Computed values

Q: What does CHGNet 0.3.0 (machine-learned potential) give for CoNiCuSn2 (space group P3m1) (+2% biaxial strain in the (11-20) plane) (remark: without LO-TO splitting)?
A: The highest zone-center phonon is 200 cm⁻¹.

Q: What does HSE give for Ba2Sr2P2O (space group I4/mmm) (+2% biaxial strain in the (001) plane) (remark: without LO-TO splitting)?
A: The highest zone-center phonon is 300 cm⁻¹.

Q: What does r²SCAN give for ordered GaP₀.₂Sb₀.₈ (space group R3m) (remark: without LO-TO splitting)?
A: The highest zone-center phonon is 345 cm⁻¹.

Q: What does PET-OMat-S (machine-learned potential) give for beta-ZrSi (space group Cmcm) (+2.4% uniaxial strain along [010]) (remark: without LO-TO splitting)?
A: The highest zone-center phonon is 381 cm⁻¹.

Q: What does GGA-PBEsol give for PtCu₂Al (space group F4̄3m) (remark: without LO-TO splitting)?
A: The highest zone-center phonon is 288 cm⁻¹.

Q: What does CAM-B3LYP give for Cu2CdGeS2Se2 (space group Fmm2) (-3.6% biaxial strain in the (001) plane) (remark: without LO-TO splitting)?
A: The highest zone-center phonon is 382 cm⁻¹.

Task: estimate the GGA-PBEsol result for Ga₄SnSb₂Se (space group I4̄2m) (remark: without LO-TO splitting).
Answer: highest zone-center phonon 228 cm⁻¹

Task: estimate the PET-OMat-S (machine-learned potential) result for zirconium germanate (space group Pmn2₁) (remark: without LO-TO splitting).
Answer: highest zone-center phonon 760 cm⁻¹
In experiments on ZrGeO4 (I41/a), the highest zone-centre phonon is 802 cm⁻¹ (powder, Raman spectroscopy).

Q: What does r²SCAN give for SrMgSb (space group I4/mmm) (at 2 gigapascals) (remark: without LO-TO splitting)?
A: The highest zone-center phonon is 240 cm⁻¹.

Task: estimate the HSE result for CaLa₂Ga₃ (space group P4/mmm) (uniaxial strain ε = +1.2% along [001]) (remark: without LO-TO splitting).
Answer: highest zone-center phonon 175 cm⁻¹

Q: What does rigid-ion Morse (force field) give for Mg6ZrO8 (space group Fm-3m) (remark: without LO-TO splitting)?
A: The highest zone-center phonon is 884 cm⁻¹.

Task: estimate the EAM (force field) result for Au₂Ag (space group Immm) (remark: without LO-TO splitting).
Answer: highest zone-center phonon 146 cm⁻¹

Task: estimate the BEEF-vdW result for Ta₂CrRu (space group P4/mmm) (remark: without LO-TO splitting).
Answer: highest zone-center phonon 291 cm⁻¹

Task: estimate the GGA-PBEsol result for AgTlSe (space group Pnma) (biaxial ε∥ = -1.6%, (010) plane) (remark: without LO-TO splitting).
Answer: highest zone-center phonon 164 cm⁻¹

Q: What does r²SCAN give for K4H2ClBr (space group P2/m) (at 6 GPa) (remark: without LO-TO splitting)?
A: The highest zone-center phonon is 847 cm⁻¹.

Q: What does HSE give for NbPt (space group Pmma) (+1.6% uniaxial strain along [001]) (remark: without LO-TO splitting)?
A: The highest zone-center phonon is 212 cm⁻¹.

Task: estimate the r²SCAN result for Pb₄ZnS₅ (space group I4̄m2) (remark: without LO-TO splitting).
Answer: highest zone-center phonon 261 cm⁻¹

Task: estimate the r²SCAN result for Zr₃GeO₈ (space group I4̄2m) (biaxial ε∥ = -1%, (110) plane) (remark: without LO-TO splitting).
Answer: highest zone-center phonon 772 cm⁻¹

Q: What does GGA-PBEsol give for FePt₃B₂ (space group Fmm2) (remark: without LO-TO splitting)?
A: The highest zone-center phonon is 402 cm⁻¹.

Task: estimate the optB88-vdW result for NiAs-type IrSn (space group P6₃/mmc) (biaxial ε∥ = +0.5%, (112̄0) plane) (remark: without LO-TO splitting).
Answer: highest zone-center phonon 164 cm⁻¹

Task: estimate the GGA-PBEsol result for SrRhGe₃ (space group I4mm) (at 5 gigapascals) (remark: without LO-TO splitting).
Answer: highest zone-center phonon 269 cm⁻¹

Task: estimate the GGA-PBEsol result for TaAgZn2 (space group P4mm) (remark: without LO-TO splitting).
Answer: highest zone-center phonon 208 cm⁻¹

Q: What does GGA-PBEsol give for Cd₂InN (space group P6₃/mmc) (remark: without LO-TO splitting)?
A: The highest zone-center phonon is 337 cm⁻¹.

Task: estimate the GGA-PBEsol result for In3AlP2As2 (space group P3m1) (remark: without LO-TO splitting).
Answer: highest zone-center phonon 364 cm⁻¹